Calculated properties

formula  symmetry  system  expt.  method  remark  result
Si (elemental silicon)  -  In–vacancy pair moving on the Si sublattice, path: the lowest for long-range travel, charge 0  -  DFT (r2SCAN)  this method missed its lab check  activation volume for migration (positive when the barrier increases with pressure) 0.3 Å³; rate of change of the diffusion barrier with equibiaxial tensile strain in the (001) plane, lowest value over orientations -12 meV/%; strain derivative of the migration barrier for biaxial strain in the (001) plane (tensile positive), maximum over orientations 10 meV/%; lowest (signed) strain coefficient of the migration energy among orientations, under uniaxial tension along [110] -83 meV/%; upper limit over orientations of the slope of hopping barrier versus tensile strain, uniaxial loading along [110] 85 meV/%
ZnInGaO4 (IGZO)  R3m, No. 160  Ca substitutional on In (Ca_In)  -  DD-RSH-CAM  a lower state may be missing; this method missed its lab check on levels  zero-phonon line energy E_ZPL for capture of an electron by the defect with charge 0 2.85 eV; Franck–Condon shift for electron capture at charge 0 1.30 eV; average phonon energy ⟨ħω⟩ for electron trapping at a defect of charge 0 43 meV; Huang–Rhys factor S (lower bound, electron capture, q = 0) 30.4; classical electron capture barrier for charge state 0 0.46 eV; vertical emission energy for radiative electron capture by the 0 state 1.55 eV
gaseous Ag(C2H4)  -  name: (ethylene)silver  -  B2GP-PLYP-D3(BJ)//ωB97X-D3(BJ)  not checked against measurements  vertical ionisation energy (VIE) 6.40 eV; AIE 6.05 eV; VEA 0.64 eV; EA_ad (anion is a loosely bound fragment complex) 1.16 eV; vertical detachment energy of the anion (weakly bound fragments) 1.23 eV
amorphous In-Ga-Zn oxide (In:Ga:Zn = 1:3:6)  -  Zn atom (bonded to 4 O; to 3 O without the defect; 2.91 Å from the defect) at interstitial H (charge -1; as a hydroxyl; nearest metals Zn at 2.4 Å, Zn at 2.4 Å, In at 2.6 Å, Zn at 2.7 Å and Zn at 2.7 Å)  -  HSE06 on r²SCAN geometries  such values missed their lab check; a learned potential made the glass; metals trap two of the electrons, and in HSE06 such forms are almost never as stable as charge +1  nuclear quadrupole coupling constant C_Q of ⁶⁷Zn 23.8 MHz
gaseous GaCl3(OH2)  -  name: aquatrichlorogallium  -  ωB97M-V without VV10//ωB97X-D3(BJ)  not checked against measurements  rotationally averaged electronic polarisability in the static limit 11.4 Å³
reaction InCl3(g) + SiH3N(CH3)2(g) → In(N(CH3)2)Cl2(g) + SiH3Cl(g) (ligand exchange)  -  -  -  collision-limit rate theory on PW6B95-D3(BJ)//ωB97X-D3(BJ)  not checked against measurements; no saddle was found, and the real rate may be far lower; the pair may be trapped as a complex  base-10 logarithm of an upper limit to the limiting high-pressure rate constant k_∞ in cm³ molecule⁻¹ s⁻¹ at 100 °C -16.5; base-10 logarithm of an upper limit to the limiting high-pressure rate constant k_∞ in cm³ molecule⁻¹ s⁻¹ at 200 °C -15.1; base-10 logarithm of an upper limit to the limiting high-pressure rate constant k_∞ in cm³ molecule⁻¹ s⁻¹ at 300 °C -14.2; base-10 logarithm of an upper limit to the limiting high-pressure rate constant k_∞ in cm³ molecule⁻¹ s⁻¹ at 400 °C -13.6
gas-phase reaction SiH3(SH) → SiH3 + SH  -  -  -  a collision-limit estimate on ωB97M-V//PBE0-D3(BJ)  not checked against measurements  maximum possible log10 k∞ at 200 °C, k∞ in s⁻¹ -23.7; maximum possible log10 k∞ at 300 °C, k∞ in s⁻¹ -16.6; maximum possible log10 k∞ at 400 °C, k∞ in s⁻¹ -11.6
Si monovacancy near the interface between Si3N4 and Si(001)  -  d = 1.1 Å into Si from interface 2, site coordinated by 2 N and 2 Si atoms  -  DFT (r2SCAN)  one site in one model; includes a wider rearrangement of the stack; the same calculation in HSE06 missed its lab check  thermodynamic transition level ε(+2/-1) relative to the Si valence band maximum 0.37 eV; thermodynamic transition level ε(-1/-2) relative to the Si valence band maximum 0.63 eV
ZnO (zinc monoxide)  -  Au substitutional on Zn (Au_Zn), charge +2, spin 1/2, about Cs symmetry, nucleus: O with 3 Zn at 1.95 to 2.06 Å and 1 Au at 2.01 Å, 3.48 Å from the atom with the most spin, mean of 2 alike  -  r²SCAN on HSE06 geometries  -  ¹⁷O C_Q -5.85 MHz; atomic spin population (Voronoi partitioning) 0.045 electrons
an isolated pair of neutral Nb and Ag atoms  -  lowest electronic state found, spin-unrestricted  -  scalar-relativistic ωB97M-V  unlike r2SCAN's  net unpaired electron count at an internuclear distance of 0.5 Å 4
[Al(NMe2)3]2 adsorbed on α-cristobalite SiO2(101) with 4.9 single silanols per nm²  -  coverage 0.61 per nm², intact  -  r²SCAN+rVV10  -  total Bader charge summed over the adsorbate atoms, net of nuclear charge 0.19 e; VL shift upon adsorption -0.72 eV
Heusler Ag2InLi  Fm-3m, No. 225  -  a = 6.57 Å (290 K, X-ray powder diffraction)  DFT (PBEsol)  -  a-axis lattice constant 6.506 Å
bare W(110) slab  -  C atom (in CH3; bonded to 3 H, and to 3 W of the surface; one of 2 alike) of reacted InMe3 (split into CH3In (on W) and 2 × CH3 (on W)), areal coverage of 0.88 per square nanometer  -  RPBE ΔSCF on r²SCAN+rVV10 geometries  not checked against measurements; other products may be lower  ΔBE(C 1s) vs. C bonded to 3 H and In in InMe3(g) (adsorbate-free surface work function added) -0.14 eV
β-Si3N4(0001) surface with 6.0 OH groups and 6.0 NH groups per nm²  -  etch step (*N)2(*NH)SiF + HF(g) + HF(g) → (*N)(*NH)SiF2 + *NH + HF(g) (HF breaking the Si-N back bond (to *N), with a second HF as the proton's relay), computational cell spanning 1.50 nm² in the surface plane  -  r²SCAN+rVV10  not checked against measurements; the surface is metastable, as it has a lower form  ΔE_ads of the co-adsorbed reactant pair (negative if favorable) -1.05 eV; reaction energy ΔE_r (free reactants → free products) -0.13 eV; E(separated products) − E(separated reactants) at the best site found -0.28 eV; final-state energy relative to the separated reactants (products still adsorbed) -0.43 eV
Cu (copper)  Fm-3m, No. 225  (210) surface, unreconstructed (110) vicinal  Cu (Fm-3m): mean surface energy 1.65 J/m²  RPBE on rescaled PBEsol geometries  not checked against measurements  surface formation energy 1.36 J/m^2
H2S adsorbed on H-terminated Ge(100)-(2×1) with one H per dimer atom  -  molecular adsorbate, areal density 0.78 nm⁻²  -  RPBE-D3//r²SCAN+rVV10  not checked against measurements  adsorption energy E_ads (negative = exothermic) -0.22 eV
amorphous InGaZnO_x (In/Ga/Zn molar ratio 1/1/4)  -  Zn atom (bonded to 5 O; 3.73 Å from the defect) at an O vacancy holding one H (charge +1; as H on metal; the missing O was bonded to 4 Zn; nearest metals Zn at 1.9 Å, Zn at 2.1 Å, Zn at 2.4 Å, Zn at 2.8 Å and Zn at 2.9 Å)  -  LAK on r²SCAN geometries  such values missed their lab check; a learned potential made the glass  nuclear quadrupole coupling constant C_Q of ⁶⁷Zn -14.3 MHz
aqueous conversion of [WO(O2)2(H2O)2] (distorted pentagonal bipyramidal, singlet, ligand bound by 4 O) to [WO(HO2)(O2)(OH)(H2O)2] (pentagonal bipyramidal, singlet, ligand bound by 3 O, protonated at O)  -  balanced by liquid water; ligand, in any protonation state: peroxide  -  r²SCAN-D4/SMD//B3LYP-D4 with no outer waters  not checked against measurements  change in standard Gibbs free energy at 25 °C 23.2 kJ mol⁻¹
gas-phase reaction MoO2Br2 + Si(OH)(NH2)3 → MoO2(OSi(NH2)3)Br + HBr  -  second reactant: a molecular model of a silanol on nitride; surface modeled: silicon nitride  -  CCSD(T)//ωB97X-D3(BJ)  not checked against measurements; the new group bends back onto the metal, which a surface may not allow  ΔH of reaction at 298 K -7.5 kJ mol⁻¹
InSb (indium monoantimonide)  -  Ga substitutional on In (Ga_In)  -  DD-RSH-CAM  this method missed its lab check  sole stable charge state 0.00 e
gaseous CrCp  -  name: (cyclopentadienyl)chromium  -  PBE0-D3(BJ)//ωB97X-D3(BJ)  -  vertical ionisation energy (VIE) 6.39 eV; AIE 6.25 eV
the aqueous cleavage of the Si-O bond of SiH3-OH by HF  -  3 further explicit waters, etchant at 1 mol/L, associative path  -  PBE0-D3(BJ)/SMD//B3LYP-D4  this method missed its lab check; no saddle was found, so a constrained structure stands in for it  Gibbs free energy change from the isolated reactants to transition state 3 (silicon–oxygen bond scission) at 25 °C 14.5 kJ mol⁻¹
gaseous IrOF2  -  name: difluorooxoiridium  -  ωB97X-D3(BJ)  -  Hirshfeld charge on Ir 0.56 e; Hirshfeld charge on O -0.17 e; q_Hirshfeld per F atom -0.20 e; spin population (Hirshfeld) of the iridium atom 0.59; spin population (Hirshfeld) of the oxygen atom 0.37; Hirshfeld spin population per F atom 0.02
reaction Al(CH3CH(CH2)CH3)3* → Al(CH3CH(CH2)CH3)2* + CH3CH(CH2)CH3* on Al-terminated Al3Ta(110)  -  -  -  harmonic transition-state theory on optB88-vdW//rev-vdW-DF2  the same calculation in rev-vdW-DF2 missed its lab check on barriers  log10 k_fwd (s⁻¹) at 200 °C 12.2; log10 k_fwd (s⁻¹) at 300 °C 12.2; log10 k_fwd (s⁻¹) at 400 °C 12.3; base-10 logarithm of the per-site reverse rate constant in s⁻¹ at 300 °C and unit coverages 8.4; common logarithm of the reaction probability per molecule striking the surface from the gas at 300 °C 0.0
m-ZrO2 (001) slab in vacuum (P21/c, 6 cation layers)  -  1 H2O adsorbed on each surface per 27 Å² cell  -  HSE06 on r²SCAN+rVV10 geometries  not checked against measurements; sensitive to the arrangement of H; the k-mesh can miss a band edge  mean ionization potential (IP) of the top and bottom surfaces 7.83 eV; E_vac − E_CBM averaged over both faces 2.49 eV; calculated bandgap energy (counting any surface states) 5.34 eV
H-covered diamond(111)  -  reaction H* + H* → H2(g) (recombinative desorption) at two neighbouring top atoms (C-H and C-H), calculated in a cell of 0.88 square nanometers  -  r²SCAN+rVV10  its k-points omit Γ, so the gap may be too wide  vacuum-referenced LUMO level of the slab after the step and desorption of any gaseous product -1.90 eV
gaseous VCl3(NCO)⁺  -  singlet, cation of: trichloro(isocyanato)vanadium  -  ωB97X-D3(BJ)  -  V(center)–Cl(ligand) distance 2.054 Å; vanadium–nitrogen distance 1.720 Å; bond angle ∠(Cl–V–Cl) 110 degrees; chlorine–vanadium–nitrogen angle 109 degrees
the reaction CH3CH2OH* → CH3CHOH* + H* on Mo(110)  -  -  -  optB88-vdW//rev-vdW-DF2  the same calculation in rev-vdW-DF2 missed its lab check  activation barrier relative to the adsorbed reactant 0.74 eV; E_TS relative to the gas-phase reactant -0.22 eV
Hf(NH2)* on Hf/N-terminated HfN(100)  -  -  -  rev-vdW-DF2  -  q_Bader(ads) 0.03 e; work function change upon adsorption at one adsorbate per 1.03 nm² -0.04 eV; highest adsorbate normal-mode frequency (harmonic approximation) 3374 1/cm
clean (110) surface of RuAl  -  Cl atom (bonded to Al and 2 Ru of the surface; one of 2 alike) of reacted SOCl2 (split into OS (on Al and Ru) and 2 × Cl (on Al and Ru)), areal coverage of 1.00 per square nanometer  -  r²SCAN ΔSCF on r²SCAN+rVV10 geometries  its lab check passed, but had no case like this; other products may be lower  Cl 2p3/2 BE (vs. E_F, one-point calibration to experiment) 198.83 eV
NH2 + O → NH + OH reaction with all species adsorbed on Al/Co-terminated CoAl(110)  -  -  -  harmonic transition-state theory on RPBE//rev-vdW-DF2  a lower minimum lies just before the saddle  log10 of the site-normalized forward rate constant in s⁻¹ at unit coverages, 200 °C 4.3; log10 of the site-normalized forward rate constant in s⁻¹ at unit coverages, 300 °C 5.8; log10 of the site-normalized forward rate constant in s⁻¹ at unit coverages, 400 °C 6.9
second transition state in the aqueous cleavage of the Ge-N bond of Ge(OH)3-NH2 (a cluster model of the oxidised surface of a nitride of Ge) by H2O2 (keeping its O-O bond)  -  3 further explicit waters, etchant at 1 mol/L, associative path; at this point: Ge-O forms  -  ωB97M-V/SMD//B3LYP-D4  -  Wiberg bond order between the central Ge and the leaving N 0.51; central Ge atomic charge (IAO) 1.70 e; IAO charge on the leaving N -0.75 e; Wiberg bond index (WBI) for the incipient Ge–O bond 0.05